Task: estimate the DFT-HSE06 result for monoclinic Ge3MoO6 (C2/c).
Answer: theoretical minimum direct band gap 2.78 eV

Task: estimate the DFT-HSE06 result for cubic Rb2MnCl6 (Fm-3m).
Answer: theoretical minimum direct band gap 2.21 eV and theoretical band gap with SOC 2.16 eV

Q: What does DFT-HSE06 give for orthorhombic PbTi2O5 (Pmmn)?
A: The theoretical minimum direct band gap is 4.24 eV, the ρ is 5.60 g/cm3 and the decomposition energy (negative if stable) is 22 meV atom⁻¹.

Q: What does DFT-HSE06 give for orthorhombic CaGaO(BO3) (Ccc2)?
A: The theoretical minimum direct band gap is 5.93 eV.

Task: estimate the DFT-HSE06 result for monoclinic lanthanum orthotantalate.
Answer: theoretical minimum direct band gap 5.17 eV

Task: estimate the DFT-r2SCAN result for rhombohedral gallium(III) fluoride (GaF3) (R-3c).
Answer: theoretical minimum direct band gap 6.24 eV
As measured, it has a band gap of 9.8 eV.

Task: estimate the r²SCANh result for monoclinic zinc diazide (Zn(N3)2) (C2).
Answer: theoretical minimum direct band gap 4.87 eV, ρ 2.51 g/cm3 and decomposition energy (negative if stable) 441 meV atom⁻¹

Task: estimate the DFT-HSE06 result for MgBe2P2 (P-3m1).
Answer: theoretical minimum direct band gap 3.50 eV

Q: What does DFT-HSE06 give for tetragonal GdV2O4 (I41/amd)?
A: The theoretical minimum direct band gap is 1.49 eV, the ρ is 6.70 g/cm3 and the decomposition energy (negative if stable) is 64 meV atom⁻¹.

Task: estimate the DFT-HSE06 result for trigonal Sr2(CN2)F2 (P-3m1).
Answer: theoretical minimum direct band gap 4.97 eV, ρ 3.55 g/cm3 and decomposition energy (negative if stable) 6 meV atom⁻¹

Q: What does DFT-HSE06 give for monoclinic Ga5As3Te3 (Cm)?
A: The theoretical minimum direct band gap is 0.94 eV.

Q: What does DFT-HSE06 give for Y3InO6 (R-3)?
A: The theoretical minimum direct band gap is 5.42 eV.
Experimentally, Y1.5In0.5O3 (alloy, Ia-3) has a band gap of 4.7 eV (film, UV-vis transmission).